First-principles data

| crystal | symmetry | case | functional | remark | result | observed |
|---|---|---|---|---|---|---|
| cubic MgOsYLu | F-43m | - | PET-MAD-S 1.6 (machine-learned potential) | without LO-TO splitting | top zone-centre optical mode 274 cm⁻¹ | - |
| tetragonal ordered HgSe0.2Te0.8 | I4/mmm | - | DFT-PBEsol | - | E_f -0.07 eV atom⁻¹ | - |
| monoclinic PtTaTe4 | P2/m | - | r²SCAN+rVV10 | - | near-Fermi-level density of states (DOS, window half-width ≈ 0.2 eV) 0.559 states/eV per atom | - |
| NiAs-type manganese(II) selenide | P63/mmc | (0001) in-plane biaxial strain of -1% | DFT-PBE | - | maximum site-projected spin moment 3.917 μ_B; strain-induced change in total energy 1.687 meV atom⁻¹; mean in-plane stress (negative in compression) -1.105 GPa | - |
| hexagonal PtLi | P-6m2 | - | PET-OMat-S (machine-learned potential) | - | atomic volume 13.9 Å³ per atom | volume 13.62 Å³/atom (diffraction) |
| orthorhombic ZrCoH3 | Cmcm | ferromagnetic order | vdW-DF2 | doubtful | maximum site-projected spin moment 0.844 μ_B | - |
| rhombohedral Au4Y3 | R-3 | - | DFT (r2SCAN) | - | atomic volume 22.3 Å³ per atom | - |
| NaCl-type silver(I) iodide | - | (001) in-plane biaxial strain of -0.8% | DFT-PBEsol | - | atomic volume 26.6 Å³ per atom | unstrained AgI (P6mm): volume 34.45 Å³/atom (diffraction) |
| orthorhombic magnesium silicon nitride | - | - | DFT-PBE | - | calculated Eg (direct) 4.405 eV | MgSiN2 (Pna21): smallest direct gap 6.35 eV (film, optical transmittance) |
| monoclinic ordered Ga0.5In0.5As0.25Sb0.75 | Pm | - | DFT (r2SCAN) | - | a-axis length 7.640 angstrom; lattice parameter b 4.409 angstrom; lattice parameter c 7.646 angstrom; mass density 5.532 g/cm3; mean distance to the closest neighbouring atom 2.610 angstrom; lattice parameter β (conventional cell) 109.4 degrees | - |
| GaP | P-6m2 | - | DFT-PBE | - | near-Fermi-level density of states (DOS, window half-width ≈ 0.2 eV) 0.379 states/eV per atom; Fermi-surface average of vF 10.69 10⁵ m/s | - |
| KNa2SbI6 | P4/m | - | DFT-PBE | - | E_f -0.90 eV atom⁻¹ | - |
| orthorhombic Cs3Cl2Br | Immm | - | PET-OMat-S+D3(BJ) (machine-learned potential) | - | atomic volume 44.3 Å³ per atom | - |
| monoclinic PtTiS4 | P2/m | - | PBE+D3(BJ) | - | a-axis length 5.444 angstrom; lattice parameter b 3.477 angstrom; lattice parameter c 5.764 angstrom; mass density 5.653 g/cm3; mean distance to the closest neighbouring atom 2.405 angstrom; lattice parameter β (conventional cell) 91.81 degrees | - |
| TiIn | R-3m | - | DFT (LDA) | doubtful: it includes the strain energy of another functional's geometry | E_f -0.03 eV atom⁻¹ | - |
| rutile-type ruthenium(IV) oxide | - | (001) in-plane biaxial strain of +2.4% | DFT-PBEsol | - | a-axis length 4.576 angstrom; lattice parameter c 3.034 angstrom; mass density 6.956 g/cm3; mean distance to the closest neighbouring atom 1.964 angstrom; min. Ru–1NN distance 1.964 angstrom; longest Ru–neighbour distance in the first coordination sphere 1.980 angstrom | unstrained RuO2 (P42/mnm): density 7.06 g/cm³; unstrained RuO2 (tetragonal, TiO2 type, P42/mnm): a = 4.519, c = 3.116 Å |